| Compound | Symmetry | System | Method | Remark | Result | experiment |
|---|---|---|---|---|---|---|
| HfN | P-62m, No. 189 | -1.5% biaxial strain in the (0001) plane | MS2 | doubtful: the average over energy may be far from the value at the Fermi level itself, and can even change the other way | DOS within ~0.2 eV of EF 0.528 states/eV per atom | - |
| MgHgZn2Se2S2 | Cm, No. 8 | - | GGA-PBEsol | - | lattice parameter a 15.00 Å; lattice parameter b 4.008 Å; unit-cell parameter c 6.914 Å; crystal density 5.201 g cm⁻³; mean NN distance 2.410 Å; cell angle beta (conventional cell) 117.4 degrees | - |
| Mg2Ni3As | R-3m, No. 166 | - | HSEsol | - | DOS within ~0.2 eV of EF 0.363 states/eV per atom | - |
| B2 RhGa | Pm-3m | - | LDA | - | formation enthalpy -0.68 eV/atom | formation enthalpy -146.4 kJ/mol (powder, high-temperature direct synthesis calorimetry) |
| Li2HgSiSSe3 | P1, No. 1 | P1 order with 67% unlike pairs | HSE | - | crystal density 4.526 g cm⁻³; mean NN distance 2.326 Å | - |
| Pd4Ag | R-3m, No. 166 | -1% uniaxial strain along [11-20] | r²SCAN | - | unit-cell parameter c 34.51 Å; crystal density 11.55 g cm⁻³; mean NN distance 2.754 Å; d_min(Pd–first shell) 2.754 Å; distance from palladium to the furthest atom in its first coordination sphere 2.841 Å; average transverse strain 0.364 % | - |
| Se3Te2 | Cc, No. 9 | - | HSE06+D3(BJ) | - | theoretical smallest direct gap 1.613 eV; harmonic mean of the directional hole effective masses 0.757 m_e | Te0.4Se0.6 (alloy, P3121): band gap 1.25 eV (film, transmittance and reflectance) |
| Th4N2Bi2SO | C222 | +1.5% biaxial strain in the (100) plane, other dimensions held | GGA-PBEsol | - | strain energy 5.865 meV/atom; mean in-plane stress (negative in compression) 2.807 GPa | - |
| Sr4GeSeI2 | P2/m | - | optB88-vdW | - | 50th-percentile optical transition energy 2.618 eV | - |
| Tl2Ga2S3Te | Pm, No. 6 | - | LDA | doubtful: it relaxed to a cell whose proportions differ from the given one's by over 8% | mean atomic volume 23.6 Å³ per atom | - |
| NaSrHfNbO6 | P42/mmc, No. 131 | - | HSE06+BSE | - | binding energy of the first direct exciton 0.634 eV; 589 nm refractive index with excitonic contributions included 2.209 | - |
| RbPtO6I | P312 | - | TPSSh | - | theoretical bandgap 3.12 eV | - |
| ordered Si0.25Ge0.75 | P-4m2, No. 115 | - | HSE | doubtful: it includes the strain energy of another functional's geometry | formation enthalpy 0.01 eV/atom | - |
| TiCo4Ir | F-43m, No. 216 | - | revTPSS | doubtful | theoretical bandgap 0.00 eV | - |
| RbKSrCr2O8 | R3m, No. 160 | +3% biaxial strain in the (0001) plane | r2SCAN+rVV10 | - | strain energy 6.808 meV/atom; mean in-plane stress (negative in compression) 2.306 GPa | - |
| Mg2Si3 | Pnnm, No. 58 | - | PBEsol+D3(BJ) | - | theoretical bandgap 0.00 eV | - |
| Sn3Ge5Pb6 | Cm | - | PET-MAD-S 1.6 (machine-learned potential) | - | mean atomic volume 33.3 Å³ per atom | - |
| LiCa2AgCl6 | R3, No. 146 | -1% biaxial strain in the (0001) plane | PET-MAD-S 1.6 (machine-learned potential) | - | mean atomic volume 24.4 Å³ per atom | - |
| TiRu6Al5 | Cmmm, No. 65 | - | r²SCAN | - | DOS within ~0.4 eV of EF 0.705 states/eV per atom | - |
| Sr2Ti3O8 | C2/m | - | r²SCAN | doubtful | conduction-band effective mass 2.17 m_e | - |
| VFe5S8 | Pm | at 20 GPa | PET-OMat-S (machine-learned potential) | - | mean atomic volume 13.0 Å³ per atom | - |
| Ta2Se3 | P21/m, No. 11 | +1.5% biaxial strain in the (100) plane | HISS | - | DOS within ~0.2 eV of EF 0.234 states/eV per atom; strain energy 5.677 meV/atom; mean in-plane stress (negative in compression) 2.865 GPa | - |
| SrVS3 | Pm-3m, No. 221 | on the lattice of SrSiS3 | r²SCAN | - | DOS within ~0.2 eV of EF 0.671 states/eV per atom; spin polarisation near the Fermi level 78.90 %; GH 17.41 GPa; aggregate Young's modulus Y (VRH) 48.88 GPa; single-crystal elastic constant C11 90.54 GPa; single-crystal elastic constant C12 81.44 GPa | - |
| MgZn3SeTe3 | R3m | - | PET-MAD-S 1.6+D3(BJ) (machine-learned potential) | - | GH 21.42 GPa; aggregate Young's modulus Y (VRH) 56.14 GPa; single-crystal elastic constant C11 85.36 GPa; single-crystal elastic constant C12 34.58 GPa; single-crystal elastic constant C13 29.11 GPa; single-crystal elastic constant C33 88.13 GPa | - |